DFT results

| formula | symmetry | case | functional | remark | result | experimental value |
|---|---|---|---|---|---|---|
| C4HfNb2Ti | C2/m, no. 12 | - | PBEsol | - | density of states within about 0.2 eV of the Fermi level 0.317 states/eV per atom | - |
| Hf3N7Zr4 | Immm, no. 71 | cell parameters taken from Hf3Ti4N7 | PBE | - | mean distance to the nearest neighbour 2.177 Å; mean distance from the Zr site to its 6 nearest neighbours 2.211 Å | - |
| C2SiTa | P3m1, no. 156 | - | PBEsol | - | density of states within about 0.4 eV of the Fermi level 0.355 states/eV per atom | - |
| Fe4Li3NaO8 | P-1, no. 2 | - | PBE+U | - | net magnetic moment 0.0 μB/atom | - |
| baddeleyite (zirconium(IV) oxide) | - | +0.8% (100) biaxial strain | PBE | - | lattice constant a 5.161 Å; lattice constant b 5.287 Å; lattice constant c 5.423 Å; density 5.612 g/cm³; mean distance to the nearest neighbour 2.099 Å; shortest distance from Zr to its first shell of neighbours 2.063 Å | ZrO2 (P21/c): a = 5.147, b = 5.204, c = 5.313 Å (X-ray powder diffraction, on the paper's own axes); unstrained ZrO2 (α, P21/c): density = 5.68 g/cm³ |
| Pb4Mn2O7 | Cmce | - | PBE+U | - | lattice constant a 14.12 Å; lattice constant b 5.523 Å; lattice constant c 10.84 Å | - |
| CsNiO9P3 | R3, no. 146 | - | PBE | - | net magnetic moment 0.1 μB/atom | - |
| La2Na2O10Zr3 | I4/mmm, no. 139 | - | SevenNet-l3i5+D3(BJ) (machine-learned potential) | - | formation energy -3.1 eV/atom | - |
| AgBePt2 | Fm-3m, no. 225 | - | PBEsol | doubtful | density of states within about 0.2 eV of the Fermi level 0.181 states/eV per atom | - |
| Al3GaO6 | R-3 | R-3 order with 50% unlike pairs | PBEsol | - | density 4.625 g/cm³; mean distance to the nearest neighbour 1.870 Å; lattice constant a 4.833 Å; lattice constant c 26.27 Å | - |
| eta-AuSn4 | Ccce, no. 68 | - | r2SCAN | - | density of states within about 0.2 eV of the Fermi level 0.395 states/eV per atom | - |
| KNbO3 | Pm-3m | - | PBEsol | - | volume 13 Å³/atom | KNbO3 (P4mm): volume = 12.98 Å³/atom (diffraction) |